Simulation summary

Compound  Symmetry  Theory  Remark  V/N [Å³ per atom]  experimental value
CaMnF6  C2/m  r2SCAN  -  15.1  -
Zr₄SiC₂  #63  HSE06  -  16.0  -
SrBi₂O₆  #162  PBEsol  -  16.0  volume = 15.77 Å³/atom (diffraction)
BaCu₂Te₂  #62  MACE-MPA-0 (machine-learned potential)  -  26.5  -
wurtzite HgTe  P63mc  PBEsol  -  34.6  HgTe (F-43m): volume = 33.85 Å³/atom (diffraction)
Mn₂Pt₆Ni  #69  MACE-MPA-0 (machine-learned potential)  not the ground state  14.8  -
Mg₂PdIn  #123  r2SCAN  -  18.5  -
TiGaAl  #141  r2SCAN+SOC  -  15.6  -
Pd₆Ge₂S  #189  r2SCAN  -  14.9  -
MnS₂  #166  LDA  doubtful: it relaxed to a cell whose proportions differ from the given one's by over 8%  17.5  MnS2 (Pa-3): volume = 18.76 Å³/atom (diffraction)
Pb₄Se₃Te  #44  PBEsol  -  29.8  -
Sr₂Zn₄SnSi₃  #115  PBEsol  -  19.9  -
Sb₃Te₄  #65  PBEsol  -  32.6  -
Zn₅S₂SeTe₂  #119  MACE-MPA-0 (machine-learned potential)  -  24.6  -
WZnAl₂  #119  PBEsol  -  14.4  -
MnIr₃  #194  HSEsol  not the ground state  13.7  -
MnCo₂  #63  r2SCAN  -  10.0  -
In₃GaN₂As₂  #8  PBEsol  -  19.7  -
V3Cr  P4/mmm  r2SCAN  -  12.7  -
Sr2SnRuO6  C2/m  PBEsol  -  12.7  -
Ta₃NbSn₈  #89  r2SCAN+rVV10  -  22.1  -
Au5Ag4Ge  P4/mmm  PET-OMat-S (machine-learned potential)  -  18.0  -
Hf₄Zr₄CN  #12  BEEF-vdW  -  18.9  -
Cs₅H₄Br  #12  r2SCAN+D3(BJ)  -  35.2  -